DFT results

## orthorhombic Cu2CdTiSe4 (Amm2)
PET-MAD-S 1.6 (machine-learned potential) results
cell volume per atom: 23.4 Å^3/atom

## monoclinic Ca5Au2 (C2/c)
MACE-MPA-0 (machine-learned potential) results
cell volume per atom: 31.9 Å^3/atom
measured: volume = 31.50 Å³/atom (diffraction)

## orthorhombic AgC4N3 (Ima2), pressurized to 2 GPa
rev-vdW-DF2 results
remark: doubtful
hole effective mass (harmonic mean over directions): 2.413 mₑ

## orthorhombic BaCaTi2O6 (Amm2)
DFT (r2SCAN) results
effective mass of electrons: 0.73 mₑ

## trigonal SiO2 (P-3m1)
optB88-vdW results
computed VBM–CBM gap: 5.91 eV
measured: SiO2 (amorphous): band gap = 9.1 eV

## rutile MoO2 (P42/mnm), biaxially strained by +1.5% in the (110) plane
hybrid DFT (HSE06) results
magnetic moment: 0.67 μ_B/atom

## monoclinic Mg2ZnSnO4 (C2/m)
DFT-PBEsol results
remark: doubtful: it relaxed to a cell whose proportions differ from the given one's by over 8%
effective mass of electrons: 0.60 mₑ

## Sr2SnO4 (P42/ncm), +3.6% biaxial strain in the (001) plane, other dimensions held
DFT (r2SCAN) results
average distance from each atom to its closest neighbor: 2.199 Å
minimum first-shell coordination distance d_min of O: 2.059 Å
first-shell O bond distance (max.): 2.146 Å

## tetragonal O (P41212)
rVV10 results
ρ: 1.507 g/cm3
measured: O2 (γ, cubic, Pm-3n): density = 1.32 g/cm³ (48 K, X-ray)

## trigonal PbV2O6 (P-31m)
DFT-PBEsol results
formation energy: -2.13 eV per atom
measured: PbV2O6 (Pnma): formation enthalpy = -1842 kJ/mol (room-temperature solution calorimetry)

## rhombohedral KBrF2 (R-3m)
DFT-PBEsol results
effective mass of electrons: 1.06 mₑ

## tetragonal ordered Pd4Te0.5S0.5 (P-4), +4.5% shear, axes [110] and [001]
DFT (r2SCAN) results
average distance from each atom to its closest neighbor: 2.427 Å
minimum first-shell coordination distance d_min of Pd: 2.368 Å
first-shell Pd bond distance (max.): 2.572 Å